Calculated properties

## Ti6O (space group P-31m), -1% uniaxial strain along [11-20]
CHGNet 0.3.0 (machine-learned potential) results
strain energy E_s: 0.419 meV/atom
σ (uniaxial, tension positive): -0.412 GPa

## tetragonal Ge2 Nb1 Ta2 Zr1 (space group No. 99)
LDA (VWN) results
near-Fermi-level density of states (DOS, window half-width ≈ 0.2 eV): 0.450 states/eV per atom

## monoclinic P1 S2 (space group No. 5)
PET-OMat-S+D3(BJ) (machine-learned potential) results
frequency of the lowest Γ-point optical mode (negative values denote imaginary frequencies): 43.27 1/cm

## orthorhombic Co1 Ni1 Si2 (space group No. 26)
WC results
near-Fermi-level density of states (DOS, window half-width ≈ 0.2 eV): 0.321 states/eV per atom

## monoclinic Hf1 N2 Ta1 Ti2 (space group No. 6)
PBEsol+DMFT results
theoretical energy band gap: 0.0 eV

## orthorhombic C4 Hf3 Zr1 (space group No. 47)
PET-OMAD-S (machine-learned potential) results
remark: without LO-TO splitting
ω_max(Γ): 647 1/cm

## rhombohedral Al2 Ga2 N7 Sc3 (space group No. 166)
PET-OMat-S (machine-learned potential) results
remark: without LO-TO splitting
ω_max(Γ): 692 1/cm

## orthorhombic Au2 Cd1 (space group No. 71)
DFT (r2SCAN) results
a-axis lattice constant: 3.076 angstrom
b: 4.016 angstrom
lattice parameter c: 8.925 angstrom
⟨d⟩ from the Cd site to its 12 NNs: 2.964 angstrom

## monoclinic As2 Ga1 In3 P1 Sb1 (space group No. 8)
DFT (r2SCAN) results
remark: without LO-TO splitting
ω_max(Γ): 311 1/cm

## tetragonal Fe1 Mn1 Ni5 Pt1 (space group No. 123)
DFT (PBEsol) results
near-Fermi-level density of states (DOS, window half-width ≈ 0.2 eV): 1.102 states/eV per atom
spin polarization ratio near the Fermi energy: -44.66 %
Hill shear modulus: 103.7 GPa
E_Hill: 268.6 GPa
c11: 305.9 GPa
c12: 176.6 GPa

## rhombohedral F6 In1 Ni1 (space group No. 148)
DFT (r2SCAN) results
formation enthalpy: -2.3 eV/atom

## Ag3Pt (space group I4/mmm)
PET-MAD-S 1.6 (machine-learned potential) results
c44: 51.64 GPa
Voigt-Reuss-Hill Poisson ratio ν_VRH: 0.364
polycrystalline P-wave velocity: 3.502 km s⁻¹
polycrystalline transverse sound velocity: 1.618 km s⁻¹
Debye temperature from elastic wave velocities: 212.3 K

## monoclinic O5 Ta1 V1 (space group No. 15)
hybrid DFT (HSE06) results
remark: without LO-TO splitting
ω_max(Γ): 1047 1/cm

## InAlBP3 (space group P3m1)
DFT (r2SCAN) results
effective mass of electrons: 0.22 m0

## tetragonal Ge3 S8 Si1 (space group No. 121)
rVV10 results
bulk modulus B_0: 35 GPa

## AuInSn2 (space group P4mm)
DFT (PBEsol) results
remark: doubtful
average Fermi velocity: 8.651 10⁵ m/s

## trigonal zinc oxide (ZnO) (space group No. 156)
PET-MAD-S 1.6 (machine-learned potential) results
remark: without LO-TO splitting
ω_max(Γ): 556 1/cm
observed: ZnO (P63mc): highest zone-centre phonon = 552 cm⁻¹ (the silent B1 mode, at 10 K, by inelastic neutron scattering, on a single crystal)

## In4NAs2P (space group R3m)
GFN1-xTB (tight binding) results
atomic volume: 24 Å3/atom

## tetragonal Au2 Hf1 Pt1 (space group No. 123)
DFT (r2SCAN) results
formation enthalpy: -0.4 eV/atom

## monoclinic As1 Ba4 Bi1 Sb2 Zn2 (space group No. 6)
PET-MAD-S 1.6 (machine-learned potential) results
Hill shear modulus: 13.46 GPa
E_Hill: 35.42 GPa
Voigt-Reuss-Hill Poisson ratio ν_VRH: 0.316
polycrystalline P-wave velocity: 2.957 km s⁻¹
polycrystalline transverse sound velocity: 1.534 km s⁻¹
Debye temperature from elastic wave velocities: 156.2 K

## rhombohedral BiFeO3 (space group R3c), +2% biaxial strain in the (10-10) plane, other dimensions held
AM05 results
total magnetic moment per atom: 0.0 μB per atom
observed: BiFeO3 (perovskite): saturation moment per atom = 0.01 μB (in a saturating field, 5 K, weak ferromagnetism of canted antiferromagnet, epitaxial film, SQUID magnetometry)

## tetragonal K2 Li2 Se1 Te1 (space group No. 99), -1.2% axial strain in the [110] direction
HISS results
theoretical energy band gap: 3.6 eV

## monoclinic Br2 Ge1 I1 (space group No. 12), P = 2 GPa
MS1 results
theoretical minimum vertical band gap: 2.625 eV

## monoclinic Cd1 Mg3 Se4 (space group No. 8)
DFT (PBEsol) results
polycrystalline transverse sound velocity: 1.925 km s⁻¹
Debye temperature from elastic wave velocities: 216.1 K

## triclinic In2 S1 Sn1 Te4 (space group No. 1)
PET-OMAD-S (machine-learned potential) results
Hill shear modulus: 8.43 GPa
E_Hill: 21.38 GPa
maximum zone-centre phonon frequency ω_max of the modelled cell: 270.6 1/cm
Voigt-Reuss-Hill Poisson ratio ν_VRH: 0.268
polycrystalline P-wave velocity: 2.271 km s⁻¹
polycrystalline transverse sound velocity: 1.278 km s⁻¹

## monoclinic Al1 In1 Lu2 O6 (space group No. 14)
DFT (PBEsol) results
remark: without LO-TO splitting
ω_max(Γ): 652 1/cm

## orthorhombic Ag1 Al1 Ga2 La1 (space group No. 44)
SCAN results
remark: doubtful: it includes the strain energy of another functional's geometry
formation enthalpy: -0.6 eV/atom

## Rb2SnCl2I4 (space group C2/m)
PET-OMat-S (machine-learned potential) results
formation enthalpy: -1.2 eV/atom

## trigonal scandium oxysulfide (Sc₂O₂S) (space group No. 164), +1.5% (0001) biaxial strain
MACE-MPA-0+D3(BJ) (machine-learned potential) results
strain energy E_s: 4.914 meV/atom
average in-plane normal stress (+ tensile, − compressive): 3.862 GPa

## tetragonal Be1 Cd1 Te4 Zn2 (space group No. 111)
DFT (PBEsol) results
atomic volume: 28 Å3/atom

## orthorhombic silver(III) oxide (Ag₂O₃) (space group No. 43)
DFT (PBEsol) results
remark: without LO-TO splitting
ω_max(Γ): 577 1/cm

## orthorhombic Ga1 Nb1 Ru3 Ti1 (space group No. 38), +1.5% axial strain in the [001] direction
DFT (r2SCAN) results
longest center-to-vertex distance in the Nb coordination polyhedron: 3.164 angstrom
average lateral strain: -0.443 %